Computed values

BaCo₂As₂ (#139), (001) in-plane biaxial strain of +4.5% by MACE-MPA-0 (machine-learned potential) → energy relative to the unstrained structure 18.17 meV atom⁻¹, mean in-plane stress σ∥ (positive = tensile) 3.041 GPa
Zr₂GeSiS₂ (#115), (001) biaxial strain, ε∥ = +1.6%, ε⊥ = 0 by PET-OMat-S (machine-learned potential) (remark: without LO-TO splitting) → top zone-centre optical mode 296 cm-1
spinel MnRh₂O₄, (001) biaxial strain, ε∥ = +2.4%, ε⊥ = 0 by GGA-PBEsol → nearest-neighbor distance averaged over all atoms 2.061 Å, shortest Rh–neighbor distance in the first coordination shell 2.060 Å, distance from Rh to its farthest first-shell neighbor 2.069 Å
CoNiAl (#107) by PET-OMat-S (machine-learned potential) → incompressibility 161 GPa
Sn₄Si₄Te₉S₃ (#1) by LAK → mh* (harmonic average over directions) 0.731 m_0
anatase-type tin dioxide, ε_[110] = -1%, uniaxial by rigid-ion Morse (force field) → average volume per atom 13.2 Å³/atom [observed: unstrained SnO2 (P42/mnm): volume 11.92 Å³/atom (diffraction)]
Rb2GeS3 (C2/m), -1% biaxial strain in the (100) plane by PBE0@PBE → calculated direct band gap 4.113 eV
InCl (Cmcm), +1.2% uniaxial strain along [010] by GGA-PBEsol → length of lattice vector a 4.236 Å, unit cell dimension b 12.03 Å, c-axis lattice parameter 4.347 Å, density 4.504 g/cm^3, nearest-neighbor distance averaged over all atoms 2.839 Å, shortest In–neighbor distance in the first coordination shell 2.839 Å [observed: unstrained InCl (red, Cmcm): density 4.18 g/cm³ (298 K)]
HfSi2O6 (C222) by GGA-PBEsol → average volume per atom 17.0 Å³/atom
NbNiGe2Si2 (C2) by PET-OMat-S (machine-learned potential) → min. optical phonon freq. at Γ (imag. as negative) -62.68 cm-1
CaAl₂ZrO₆ (#123) by MACE-MPA-0 (machine-learned potential) → E_f -3.03 eV per atom
VWN₂ (#166) by GGA-PBE (remark: doubtful) → average volume per atom 9.5 Å³/atom